vdW-DF3-opt2 predicts that delafossite CrO2Pd (remark: in its own antiferromagnetic order) has a magnetic moment per atom of 0.00 μ_B/atom.
r²SCAN+D3 gives CsCl-type LuPd a magnetic moment per atom of 0.00 μ_B/atom.
r²SCAN+D4 predicts that YbVO4 [I41/amd] has a magnetic moment per atom of 0.17 μ_B/atom.
rev-vdW-DF2 predicts that Magnéli phase O9V5 [P-1, triclinic] has a magnetic moment per atom of 0.50 μ_B/atom.
r²SCAN+rVV10 predicts that Cr3Ir [Pm-3n, cubic] (remark: in its own antiferromagnetic order) has a magnetic moment per atom of 0.00 μ_B/atom.
PBE+U gives ferrous metasilicate [Pbca, orthorhombic] (remark: in its own antiferromagnetic order) a magnetic moment per atom of 0.00 μ_B/atom.
r²SCAN0 predicts that spinel tricobalt tetrasulfide (remark: in its own antiferromagnetic order) has a magnetic moment per atom of 0.00 μ_B/atom.
PBE+D3 predicts that strontium ferrite [P63/mmc, hexagonal] (remark: D3 may have made this false) has a magnetic moment per atom of 0.62 μ_B/atom. Measurements on SrFe12O19 (P63/mmc) find a saturation moment per atom of 0.644 μB (magnetoplumbite).
r²SCAN+D3 gives GdAg2 [I4/mmm] (remark: in its own antiferromagnetic order) a magnetic moment per atom of 0.00 μ_B/atom.
r²SCANh predicts that ZnCr2Se4 [Fd-3m] has a magnetic moment per atom of 0.86 μ_B/atom. In experiments on it, the saturation moment per atom is 0.8571 μB (spinel, 2 K, magnetisation).
DFT (LDA) gives VAu2 [Cmcm] (remark: in its own antiferromagnetic order) a magnetic moment per atom of 0.00 μ_B/atom.
AM05 predicts that L12 CrPt3 has a magnetic moment per atom of 0.66 μ_B/atom. Experiment gives it a saturation moment per atom of 0.63 μB (spontaneous magnetization).
DFT-HSE06 gives Fe4O5 [Cmcm] a magnetic moment per atom of 0.51 μ_B/atom.
r²SCAN+D3 gives Sc5Sn3 [P63/mcm] a magnetic moment per atom of 0.00 μ_B/atom.
vdW-DF2 gives MnO4V2 [Fd-3m, cubic] a magnetic moment per atom of 0.14 μ_B/atom. Experiment gives it a saturation moment per atom of 0.3 μB (spinel, 4.2 K).
DFT-PBEsol predicts that bcc tantalum metal has a magnetic moment per atom of 0.00 μ_B/atom.